Computed values

At the WC level, orthorhombic BaZrS₃ (space group Cmmm) shows a calculated energy band gap of 0.6 eV. In the lab, BaZrS3 (Pnma) shows a band gap of 1.78 eV (powder, diffuse reflectance).
At the PBEsol level, monoclinic Sr₂CuSn₃ (space group Cm) (remark: without LO-TO splitting) shows a highest Γ-point phonon frequency of 174 cm⁻¹.
At the LDA level, orthorhombic CuGeO3 (space group Pmma) (remark: not the ground state; doubtful: it includes the strain energy of another functional's geometry) shows a formation enthalpy of -1.4 eV/atom.
According to DD-PBE0, tetragonal NaLiRaSnSe₄ (space group I4̄) (+3.6% uniaxial strain along [001]) has a calculated direct band gap of 3.355 eV.
According to PBEsol, Ca2CuB (space group R3m) has an electron-phonon resistivity at 300 K of 29 uOhm cm.
At the PBEsol level, trigonal W₃VC₂Si₂ (space group P3m1) shows a frequency of the lowest Γ-point optical mode (negative values denote imaginary frequencies) of 73.64 cm⁻¹.
At the PET-MAD-S 1.6 (machine-learned potential) level, monoclinic Ga₂BNP₂ (space group Cm) shows a formation enthalpy of -0.4 eV/atom.
According to PBEsol+DMFT, rhombohedral TiBr₃ (space group R3̄) has a maximum long-time d-shell magnetic moment in the paramagnetic phase of 0.998 μB and a largest equal-time local magnetic moment of any d shell of 1.453 μB.